First-principles data

optB88-vdW predicts that β-lithium gallium oxide has a unit cell dimension a of 5.435 Å, a cell length b of 6.385 Å and a cell length c of 5.057 Å. Experiment gives it a = 5.402, b = 6.372, c = 5.007 Å (orthorhombic wurtzite-like, 300 K, Pna21 setting, on the paper's own axes).

vdW-DF2 predicts that L10 TiRh has a unit cell dimension a of 3.031 Å and a cell length c of 3.471 Å. Experiment gives TiRh (P4/mmm) a = 4.173 Å (CuAu type).

revPBE gives MnGa4 [Im-3m] a volume of 17.9 Å^3/atom.

revPBE gives Ba2GdNbO6 [I4/m] a unit cell dimension a of 6.066 Å and a cell length c of 8.659 Å. Experimentally, it has a = 5.996, c = 8.515 Å (powder, 295 K, combined synchrotron X-ray and neutron Rietveld refinement).